Q: What does PBE give for IrAl5Cu (P-6m2) (+4.5% biaxial strain in the (0001) plane)?
A: The unit-cell parameter a is 3.007 Å, the c is 28.60 Å, the calculated density is 5.793 g/cc, the average nearest-neighbor distance is 2.629 Å, the min. Al–1NN distance is 2.567 Å and the distance from aluminum to the furthest atom in its first coordination sphere is 3.007 Å.

Task: estimate the r2SCAN result for trigonal TaBGe<sub>2</sub> (P3m1, No. 156).
Answer: unit-cell parameter a 3.781 Å, c 5.533 Å, calculated density 8.172 g/cc and average nearest-neighbor distance 2.270 Å

Q: What does PBE give for tetragonal CrZr<sub>5</sub>Sb<sub>2</sub> (I4/mcm, No. 140)?
A: The unit-cell parameter a is 11.13 Å and the c is 5.552 Å.

Q: What does PBE give for cubic Al<sub>2</sub>CoRu (Fm-3m, No. 225)?
A: The unit-cell parameter a is 5.869 Å, the calculated density is 7.029 g/cc and the average nearest-neighbor distance is 2.541 Å.

Task: estimate the PBE result for hexagonal Cr<sub>3</sub>V<sub>2</sub>CP<sub>3</sub> (P6<sub>3</sub>/mcm, No. 193).
Answer: unit-cell parameter a 6.775 Å and c 5.039 Å

Task: estimate the r2SCAN+D3(BJ) result for hexagonal In<sub>2</sub>TeSe (P-6m2, No. 187) (+4.5% isotropic strain within the (0001) plane).
Answer: unit-cell parameter a 4.360 Å, c 33.64 Å, calculated density 5.233 g/cc, average nearest-neighbor distance 2.778 Å, min. Te–1NN distance 2.854 Å and distance from tellurium to the furthest atom in its first coordination sphere 2.856 Å

Task: estimate the LDA result for Cr5Te8 (C2/m) (-1% biaxial strain in the (001) plane).
Answer: unit-cell parameter a 11.09 Å, lattice parameter b 7.642 Å, c 8.724 Å, calculated density 7.458 g/cc, average nearest-neighbor distance 2.627 Å and min. Cr–1NN distance 2.610 Å

Task: estimate the PBE result for HfWSiPd (Pmmm) (at 10 GPa).
Answer: unit-cell parameter a 3.422 Å, lattice parameter b 4.175 Å, c 4.303 Å, calculated density 13.42 g/cc, average nearest-neighbor distance 2.699 Å and min. W–1NN distance 2.699 Å

Task: estimate the rev-vdW-DF2 result for 2H-MoS<sub>2</sub> (P6<sub>3</sub>/mmc, No. 194) (at p = 0.5 GPa).
Answer: unit-cell parameter a 3.162 Å, calculated density 5.018 g/cc, average nearest-neighbor distance 2.408 Å and average nearest-neighbor distance at the 6-coordinate Mo site 2.408 Å
When MoS2 (hexagonal MoS2 type, P63/mmc) at ambient pressure is measured, a = 3.16, c = 12.295 Å. When MoS2 (molybdenite, P63/mmc) at ambient pressure is measured, the density is 4.999 g/cm³.

Q: What does PBEsol give for Au2P3 (C2/m) (+0.8% uniaxial strain along [010])?
A: The unit-cell parameter a is 5.849 Å, the lattice parameter b is 14.65 Å, the c is 4.655 Å, the calculated density is 8.610 g/cc, the average nearest-neighbor distance is 2.264 Å and the min. Au–1NN distance is 2.347 Å.
In experiments on Au2P3 (C2/m), a = 5.863, b = 14.439, c = 4.674 Å (X-ray diffraction, on the paper's own axes).

Q: What does PBEsol give for orthorhombic CdMgSSe (Pmm2, No. 25) (under uniaxial strain of -0.5% in the [010] direction)?
A: The unit-cell parameter a is 4.167 Å, the lattice parameter b is 4.147 Å, the c is 17.59 Å, the calculated density is 4.060 g/cc, the average nearest-neighbor distance is 2.517 Å and the min. Mg–1NN distance is 2.461 Å.

Q: What does rev-vdW-DF2 give for trigonal GeSi<sub>3</sub>C<sub>3</sub>Sn (P3m1, No. 156)?
A: The unit-cell parameter a is 3.218 Å, the c is 25.40 Å, the calculated density is 4.544 g/cc and the average nearest-neighbor distance is 2.002 Å.

Q: What does PBEsol give for monoclinic La2MnSnO6 (C2/m)?
A: The unit-cell parameter a is 9.977 Å, the lattice parameter b is 5.674 Å, the c is 5.729 Å, the calculated density is 6.846 g/cc, the average nearest-neighbor distance is 2.128 Å and the cell angle beta (conventional cell) is 125.0 degrees.

Q: What does PBEsol give for orthorhombic GeSi<sub>3</sub>O<sub>8</sub> (Immm, No. 71) (+1.5% isotropic strain within the (010) plane)?
A: The unit-cell parameter a is 5.545 Å, the lattice parameter b is 5.962 Å, the c is 6.130 Å, the calculated density is 4.669 g/cc, the average nearest-neighbor distance is 1.794 Å and the min. Si–1NN distance is 1.770 Å.

Q: What does LDA give for Cs2PbZnBr6 (Pmm2) (at 3 GPa)?
A: The unit-cell parameter a is 5.440 Å, the lattice parameter b is 9.841 Å, the c is 5.688 Å, the calculated density is 5.551 g/cc, the average nearest-neighbor distance is 2.751 Å and the min. Cs–1NN distance is 3.577 Å.

Task: estimate the PBE result for tetragonal Ni<sub>3</sub>PtCo<sub>2</sub>Fe<sub>2</sub> (P4mm, No. 99) (under uniaxial strain of -2% in the [001] direction).
Answer: unit-cell parameter a 3.656 Å, c 7.029 Å, calculated density 10.61 g/cc, average nearest-neighbor distance 2.495 Å, min. Fe–1NN distance 2.463 Å and distance from iron to the furthest atom in its first coordination sphere 2.625 Å

Task: estimate the PBE result for rhombohedral SiGe (R-3m, No. 166) (-2% isotropic strain within the (0001) plane).
Answer: unit-cell parameter a 3.887 Å, c 19.61 Å, calculated density 3.910 g/cc, average nearest-neighbor distance 2.398 Å, min. Si–1NN distance 2.374 Å and distance from silicon to the furthest atom in its first coordination sphere 2.427 Å

Task: estimate the PBEsol result for Ti3VO6 (R3) (+1.5% uniaxial strain along [11-20]).
Answer: unit-cell parameter a 4.999 Å, c 13.89 Å, calculated density 4.767 g/cc, average nearest-neighbor distance 1.977 Å, min. V–1NN distance 2.020 Å and distance from vanadium to the furthest atom in its first coordination sphere 2.043 Å

Task: estimate the PBEsol result for cubic perovskite RuBaO<sub>3</sub> (Pm-3m, No. 221).
Answer: unit-cell parameter a 3.981 Å, calculated density 7.539 g/cc, average nearest-neighbor distance 2.155 Å, min. Ru–1NN distance 1.990 Å and distance from ruthenium to the furthest atom in its first coordination sphere 1.990 Å
When RuBaO3 (Pm-3m) is measured, a = 4.006 Å (powder X-ray diffraction).

Q: What does PBEsol give for tetragonal Ni<sub>2</sub>Co<sub>3</sub>Mn<sub>3</sub> (P4mm, No. 99) (remark: doubtful)?
A: The unit-cell parameter a is 3.459 Å, the c is 6.969 Å, the calculated density is 9.140 g/cc and the average nearest-neighbor distance is 2.434 Å.

Task: estimate the PBEsol result for trigonal AlGa<sub>2</sub>N<sub>2</sub>As (P3m1, No. 156) (under uniaxial strain of +3.6% in the [11-20] direction).
Answer: unit-cell parameter a 3.371 Å, c 8.623 Å, calculated density 5.172 g/cc, average nearest-neighbor distance 2.005 Å, min. N–1NN distance 1.898 Å and distance from nitrogen to the furthest atom in its first coordination sphere 2.055 Å

Task: estimate the PBE result for FeCo3 (Pmm2) (-3% biaxial strain in the (010) plane).
Answer: unit-cell parameter a 2.434 Å, lattice parameter b 4.187 Å, c 4.183 Å, calculated density 9.062 g/cc, average nearest-neighbor distance 2.413 Å and min. Fe–1NN distance 2.418 Å

Q: What does PBEsol give for tetragonal AuCsCl<sub>3</sub> perovskite (under uniaxial strain of +0.8% in the [001] direction)?
A: The unit-cell parameter a is 7.316 Å, the c is 10.91 Å, the calculated density is 4.959 g/cc, the average nearest-neighbor distance is 2.592 Å, the min. Au–1NN distance is 2.296 Å and the distance from gold to the furthest atom in its first coordination sphere is 2.332 Å.
Measurements on unstrained AuCsCl3 (tetragonal perovskite superlattice, I4/mmm) find a = 7.49, c = 10.87 Å.

Task: estimate the PBEsol result for B20 RuGe (P2<sub>1</sub>3, No. 198).
Answer: unit-cell parameter a 4.830 Å, calculated density 10.24 g/cc and average nearest-neighbor distance 2.448 Å
As measured, it has a = 4.846 Å (FeSi type, x-ray diffraction).

Q: What does r2SCAN+D3(BJ) give for trigonal Se (P3221) (-0.75% uniaxial strain along [11-20]) (remark: doubtful)?
A: The unit-cell parameter a is 4.320 Å.
In experiments on unstrained Se (hexagonal, P3121), a = 4.364, c = 4.959 Å (299 K, X-ray diffraction).

Q: What does PBEsol give for Y6CoBr10 (P-1) (-3% uniaxial strain along [100])?
A: The unit-cell parameter a is 6.944 Å.

Task: estimate the PBEsol result for Cr2O3 (R-3c) (+2.25% uniaxial strain along [11-20]).
Answer: unit-cell parameter a 4.852 Å, c 13.60 Å, calculated density 5.391 g/cc, average nearest-neighbor distance 1.941 Å, min. O–1NN distance 1.940 Å and distance from oxygen to the furthest atom in its first coordination sphere 2.003 Å
Experiment gives unstrained Cr2O3 (corundum, R-3c) a = 4.94, c = 13.57 Å and a density of 5.21 g/cm³.

Q: What does PBEsol give for rhombohedral SnMgO<sub>3</sub> (R32, No. 155)?
A: The unit-cell parameter a is 5.256 Å, the c is 14.19 Å, the calculated density is 5.607 g/cc and the average nearest-neighbor distance is 2.046 Å.

Q: What does r2SCAN give for orthorhombic NbTa<sub>2</sub>N<sub>3</sub> (Imm2, No. 44) (+1.2% isotropic strain within the (001) plane)?
A: The unit-cell parameter a is 5.898 Å, the lattice parameter b is 9.141 Å, the c is 5.173 Å, the calculated density is 11.83 g/cc, the average nearest-neighbor distance is 2.084 Å and the min. Ta–1NN distance is 2.029 Å.

Q: What does PBE+U give for monoclinic Ni<sub>2</sub>RbF<sub>6</sub> (C2/c, No. 15)?
A: The unit-cell parameter a is 10.30 Å, the lattice parameter b is 10.20 Å, the c is 7.206 Å and the cell angle beta (conventional cell) is 134.3 degrees.

Task: estimate the r2SCAN result for orthorhombic SiO<sub>2</sub> (Pccn, No. 56) (+2% isotropic strain within the (100) plane).
Answer: unit-cell parameter a 4.628 Å, lattice parameter b 8.226 Å, c 8.760 Å, calculated density 2.393 g/cc, average nearest-neighbor distance 1.617 Å and min. Si–1NN distance 1.613 Å
Measurements on unstrained SiO2 (amorphous, fused quartz glass) find a density of 2.2 g/cm³ (293 K).

Q: What does r2SCAN give for tetragonal Co<sub>6</sub>NbTi (P4/mmm, No. 123)?
A: The unit-cell parameter a is 3.574 Å, the c is 7.131 Å, the calculated density is 9.011 g/cc and the average nearest-neighbor distance is 2.512 Å.